First-principles data

Compound & Symmetry & Case & Theory & Remark & Result & experiment \\
\hline
Li12Cu3Se2Br13 & P1 & close pair & r2SCAN+D3(BJ) & - & calculated widest gap in the density of states around E$_{F}$ 1.081 eV; calculated E$_{gap}$ (HOMO-LUMO) 0.943 eV & - \\
monoclinic ordered PbS$_{0.625}$Se$_{0.375}$ & P2/m & bromine atom occupying a selenium lattice site (site 1 of 2), 1 out of 6 & AM05 & - & calculated widest gap in the density of states around E$_{F}$ 0.338 eV; calculated E$_{gap}$ (HOMO-LUMO) 0.000 eV & - \\
orthorhombic GeF$_{2}$ (germanium(II) fluoride) & P2$_{1}$2$_{1}$2$_{1}$ & copper atom occupying a germanium lattice site, 1 out of 8 & DSH & doubtful & calculated widest gap in the density of states around E$_{F}$ 6.579 eV & - \\
wadsleyite (dimagnesium silicate) & - & iron atom occupying a magnesium lattice site (site 2 of 3), 1 out of 16 & DD-RSH-CAM & - & calculated widest gap in the density of states around E$_{F}$ 7.016 eV; calculated E$_{gap}$ (HOMO-LUMO) 7.016 eV; net μ$_{spin}$ per cell 4 μ_B; maximum local spin moment 3.766 μ_B & undoped Mg2SiO4 (forsterite, Pnma): band gap 8.7 eV (300 K, normal-incidence specular reflectance) \\
orthorhombic Al6 As3 Ga1 P4 & Imm2 & germanium atom occupying a phosphorus lattice site (site 2 of 2), 1 out of 8 & HSE06 hybrid DFT & - & calculated widest gap in the density of states around E$_{F}$ 1.339 eV; calculated E$_{gap}$ (HOMO-LUMO) 0.000 eV & - \\
AgGaBr2I2 & P1 & neutral Ga-on-Br antisite (site 1 of 2), 30-atom cell & SOGGA & - & calculated widest gap in the density of states around E$_{F}$ 1.841 eV; calculated E$_{gap}$ (HOMO-LUMO) 1.841 eV & - \\
trigonal C1 F2 Sc2 & P$\bar{3}$m1 & - & v2-sregTM & - & calculated widest gap in the density of states around E$_{F}$ 1.060 eV; calculated E$_{gap}$ (HOMO-LUMO) 1.060 eV & - \\
Pb2SSe & Pmmm & - & HSE06 hybrid DFT & - & calculated widest gap in the density of states around E$_{F}$ 0.780 eV; calculated E$_{gap}$ (HOMO-LUMO) 0.780 eV & PbS0.5Se0.5 (alloy, Fm-3m): band gap 0.33 eV (300 K) \\